Computed values

Compound	Space group	Method	Volume per atom [A^3/atom]	experiment
CsCuRhF6	Imma	DFT-r2SCAN	16	-
Nb4Mn3Fe	Pmmm	DFT-r2SCAN	14	-
Ca5Pt2Bi	I4/mcm	DFT-r2SCAN	28	-
As4Fe	C222_1	DFT-r2SCAN	18	-
GdN3W	P2_1/m	DFT-r2SCAN	16	-
C8H8Br2N2OSTe	P-1	r2SCAN+rVV10	13	volume 13.19 Å³/atom (173 K, diffraction)
AlLa2Pd	R3m	DFT-r2SCAN	25	-
AuGa6Sr	P4/mmm	DFT-r2SCAN	20	-
AlBa4Ga4	P4_2/n	DFT-r2SCAN	34	-
CoPt4	I4/m	DFT-r2SCAN	15	-
TiAs2O7	P21/c	DFT-r2SCAN	14	volume 13.49 Å³/atom (298 K, diffraction)
Al2ScTa	P4/mmm	DFT-r2SCAN	18	-
Pd2Y3Zn3	P-62m	DFT-r2SCAN	21	-
CeH2I4Y	P-6m2	r2SCAN+rVV10	28	-
IrMgZn2	Fm-3m	DFT-r2SCAN	14	-
MnS6Ta3	P6_322	DFT-r2SCAN	18	-
TiMn3	C2/m	DFT-r2SCAN	14	-
Br3EuTl	Cmcm	r2SCAN+rVV10	34	-
PdTi2Zr	P4/mmm	DFT-r2SCAN	18	-
IrLaNP	P4/nmm	DFT-r2SCAN	16	-
CaMg2NpO6	R3	r2SCAN+U	12	-
C7H9NO4S	P-1	r2SCAN+rVV10	9	volume 9.14 Å³/atom (295 K, diffraction)
Au2Br6Np	C2/c	r2SCAN+rVV10	32	-
F7KrSb	P2_1/c	r2SCAN+rVV10	16	-
Al2La5Sn2	Cmce	DFT-r2SCAN	33	-
CoLaZr	P4/nmm	DFT-r2SCAN	22	-
AmB2F10H	P2_1/m	DFT-r2SCAN	12	-
Cu6Sn6Sr	Immm	DFT-r2SCAN	19	-
AsOUY	P4/nmm	DFT-r2SCAN	20	-
CeHSe	P6_3/mmc	DFT-r2SCAN	19	-
Be2Br8RbY	R-3	r2SCAN+rVV10	29	-
Ga4Mg4Sr	P4_2/nmc	DFT-r2SCAN	23	-